Computed values

- Mo2SeTe3 (P3m1), -0.8% uniaxial strain along [0001]: PBE0 calculated energy gap 1.64 eV
- NbPbPCl, sheet: PBE calculated energy gap 0.00 eV
- AlSb (F-43m), -0.5% uniaxial strain along [111]: HSE06 (remark: doubtful: the k-points may have missed a band edge, or a crossing of bands) calculated energy gap 1.71 eV [expt.: unstrained AlSb (F-43m): band gap 1.62 eV (300 K)]
- 1T-hafnium diselenide: PBEsol calculated energy gap 0.17 eV [expt.: band gap 1.13 eV (1T octahedral layered)]
- SnZnSeTe (Pm): PBE calculated energy gap 0.00 eV
- beta-TaNO (P21/c), -3.6% uniaxial strain along [001], other dimensions held: HSE06@PBE calculated energy gap 3.19 eV [expt.: unstrained TaNO (P21/c): band gap 2.29 eV]
- tantalum monosulfide (#62): PBE calculated energy gap 0.00 eV
- L12 TiZn3: PBE+D2 calculated energy gap 0.00 eV
- Nb3Mo3Al2 (#25), +1.6% strain along [100], no Poisson relaxation: revTPSS calculated energy gap 0.00 eV
- HfTi4C2N3 (#160), (0001) plane strained biaxially by +1%: vdW-DF2 calculated energy gap 0.00 eV
- KF (Fm-3m): PBEsol calculated energy gap 6.15 eV [expt.: band gap 10.7 eV (rocksalt)]
- Sb2O3 (P-3m1): HSE06@PBE calculated energy gap 1.23 eV [expt.: Sb2O3 (senarmontite, Fd-3m): band gap 4.2 eV]
- MgSn5O6 (P4mm), -1.2% biaxial strain in the (001) plane: HSE06@PBE calculated energy gap 0.74 eV
- ordered Sn0.125Si0.875C (#160): LDA calculated energy gap 0.19 eV
- ordered Mg0.5Zn0.5O (#12), (001) plane strained biaxially by +3%: HSE06@PBE calculated energy gap 3.74 eV [expt.: Mg0.5Zn0.5O (alloy, P63mc): band gap 4.5 eV (film)]
- Ge2SbGaTe5 (#156), ε_biax = -4.5% in the (0001) plane, all other strains zero: r2SCAN calculated energy gap 0.00 eV